DFT results

formula  symmetry  system  functional  result  lab value
lead diselenite  P2$_{1}$/c  -  mBJ  harmonic average of the effective mass of holes over crystal directions 1.601 m₀  -
CuLi  Pm$\bar{3}$m  -  DFT (PBE)  ΔE$_{f}$ 0.01 eV/atom  -
clinopyroxene calcium magnesium disilicate  -  +1% equibiaxial strain in (001)  DFT (PBEsol)  conduction-band effective mass 0.43 m₀  -
Ge$_{2}$Hf$_{3}$  P4/mbm  -  DFT (PBE)  ΔE$_{f}$ -0.69 eV/atom  -
Mo$_{2}$Nb$_{2}$S$_{5}$Se$_{3}$  -  nanosheet, biaxial strain ε$_{∥}$ = +3%  revPBE  work function 5.76 eV  -
HfO$_{8}$Sn$_{3}$  P2/m  +2.4% (001) biaxial strain, out-of-plane dimension fixed  DFT (PBEsol)  conduction-band effective mass 0.22 m₀  -
NiPt  R-3m  +2.4% uniaxial strain along [0001]  MEAM (force field)  strain energy E$_{s}$ 5.024 meV atom⁻¹; σ (uniaxial, tension positive) 5.060 GPa  -
HgS$_{6}$Zn$_{5}$  P3m1  -  PET-OMat-S (machine-learned potential)  mean atomic volume 21.2 A^3/atom  -
BaSnS2  P21/c  +1% uniaxial strain along [010]  DFT (PBEsol)  mean atomic volume 28.3 A^3/atom  unstrained BaSnS2 (P21/c): volume 28.57 Å³/atom (diffraction)
Ir$_{2}$LiNaO$_{4}$  P2/m  -  DFT (PBE)  shortest Ir–X distance (X in the first shell) 2.083 Å; maximum first-shell Ir–neighbour separation r$_{max}$ 2.107 Å  -
Fe2CoAu  P4/mmm  -4.5% biaxial strain in the (110) plane, other dimensions held  EAM (force field)  strain energy E$_{s}$ 78.86 meV atom⁻¹; direction-averaged in-plane stress σ$_{ip}$ (positive for tension) -25.87 GPa  -
CeGa$_{3}$O$_{4}$  Amm2  at a pressure of 15 GPa  HSE06 hybrid DFT  maximum atom-resolved spin moment 0.885 Bohr magnetons  -